crystal & space group & system & functional & remark & result & experiment \\
\hline
CsNa2CeCl6 & R3 & - & GGA-PBEsol & - & lowest optical phonon at the zone centre (negative if imaginary) 40.34 cm⁻¹ & - \\
Mg2CdZn2Se5 & I-4m2 & - & r2SCAN meta-GGA & - & computed band gap 1.99 eV & - \\
In2Ga2S5Se & C2 & - & MACE-MPA-0 (machine-learned potential) & - & volume 21.3 Å³ per atom & - \\
B3N2P & I-4m2 & at 9 GPa & r2SCAN meta-GGA & - & computed band gap 1.53 eV & - \\
Nb2Pt & I4/mcm & +1.6% biaxial strain in the (001) plane, other dimensions held & PET-MAD-S 1.6 (machine-learned potential) & - & energy relative to the unstrained cell 13.70 meV/atom; mean in-plane stress, positive in tension 7.611 GPa & - \\
Pt2Pd3 & I4/mmm & +0.5% biaxial strain in the (110) plane & HSE06 hybrid DFT & - & volume 15.0 Å³ per atom & - \\
SrAg2S2 & I41/amd & - & GGA-PBEsol & - & computed band gap 1.89 eV & - \\
cubic AlAs & - & -3% uniaxial strain along [110] & WC & - & computed band gap 1.08 eV & unstrained AlAs (cubic, F-43m): band gap 2.16 eV (indirect) \\
Mn2CoNi & I-4m2 & - & r2SCAN meta-GGA & doubtful: it relaxed to a cell whose proportions differ from the given one's by over 8% & density of states within about 0.4 eV of the Fermi level 0.774 states/eV per atom; spin polarisation near the Fermi level -42.36 %; largest spin moment on one atom 3.666 μB & - \\
YNiHgGe2 & I-4m2 & +0.75% biaxial strain in the (001) plane & HSE06 hybrid DFT & without LO-TO splitting & highest zone-center phonon frequency 281 cm⁻¹ & - \\
ScTi2Al4 & I4/mmm & - & TM & - & density of states within about 0.2 eV of the Fermi level 0.906 states/eV per atom & - \\
ordered PbSe0.5Te0.5 & P4/nmm & +1.6% biaxial strain in the (001) plane & r2SCAN meta-GGA & without LO-TO splitting & highest zone-center phonon frequency 125 cm⁻¹ & - \\
SrLa2Ga3 & P4/mmm & - & AM05 & - & computed band gap 0.00 eV & - \\
beta-TiBr3 & P63/mcm & - & r2SCAN+D3(BJ) & - & lattice constant a 6.608 Å; lattice constant c 5.902 Å; density 4.280 g/cm³; mean distance to the nearest neighbour 2.556 Å; shortest distance from Br to its first shell of neighbours 2.556 Å; longest distance from Br to its first shell of neighbours 2.556 Å & a = 6.595, c = 6.095 Å (powder); TiBr3 (rhombohedral, R-3): density 4.24 g/cm³ (X-ray diffraction) \\
AgAlO2 & P63/mmc & +2.25% shear strain between [11-20] and [0001] & GGA-PBEsol & without LO-TO splitting & highest zone-center phonon frequency 782 cm⁻¹ & unstrained AgAlO2 (3-layer polytype, R-3m): highest zone-centre phonon 711 cm⁻¹ (powder, Raman) \\
BeCdO2 & I-42d & at 3 GPa & TPSSh & - & computed smallest direct gap 2.434 eV & - \\
Y2SSe2 & Immm & +3% biaxial strain in the (100) plane & DD-r2SCANH & - & computed smallest direct gap 2.762 eV & - \\
ScNb4Cu & P4/mmm & - & rVV10 & - & density of states within about 0.2 eV of the Fermi level 1.086 states/eV per atom & - \\
Pt5In & P-62m & -0.8% biaxial strain in the (0001) plane & mBEEF & - & density of states within about 0.2 eV of the Fermi level 1.057 states/eV per atom; energy relative to the unstrained cell 2.090 meV/atom; mean in-plane stress, positive in tension -2.523 GPa & - \\
GaBP2 & P-4m2 & - & GGA-PBEsol & - & elastic constant C33 228.4 GPa; elastic constant C44 100.7 GPa; Poisson's ratio (Hill average) 0.211; Vickers hardness (empirical estimate) 12.68 GPa; longitudinal speed of sound in a polycrystal 7.739 km/s; transverse speed of sound in a polycrystal 4.686 km/s & - \\
MnCoZn4 & P4/mmm & -3% uniaxial strain along [100] & HSE06 hybrid DFT & - & computed band gap 0.00 eV & - \\
RhScAl2S6 & R-3 & - & vdW-DF2 & - & formation energy -1.21 eV per atom & - \\
Mn2CrSn & F-43m & - & optB88-vdW & doubtful & density of states within about 0.2 eV of the Fermi level 1.464 states/eV per atom; mean Fermi velocity 1.550 10⁵ m/s; spin polarisation near the Fermi level -37.29 %; largest spin moment on one atom 2.703 μB & - \\
CsRb3Tl2Ag2Te4 & Pm & - & PBE0-1/3 & - & volume 39.5 Å³ per atom & - \\
BeZn3SeTe3 & Cm & - & HSE06 hybrid DFT & - & computed band gap 2.02 eV & - \\
In7As5Sb2 & I-4m2 & - & AM05 & - & formation energy -0.16 eV per atom & - \\
Mg2SnO4 & P-3m1 & - & v2-sregTM & - & computed band gap 2.33 eV & - \\
Fr2Na3I3Cl2 & Cm & - & HSE06 hybrid DFT & doubtful & hole mass (harmonic mean over directions) 2.075 m_e & - \\
Na2NiO2 & R-3m & - & r2SCAN meta-GGA & - & computed band gap 0.00 eV & - \\
Ga2AlSb3 & Cmc21 & - & PET-OMat-S (machine-learned potential) & - & volume 30.1 Å³ per atom & - \\
Y2Fe2Ga & Immm & on the lattice of Y2Ru2Ga & GGA-PBEsol & - & lowest optical phonon at the zone centre (negative if imaginary) 103.3 cm⁻¹ & - \\
Rb2MnF5Br & I4mm & - & RS-DDH & - & computed band gap 4.33 eV & - \\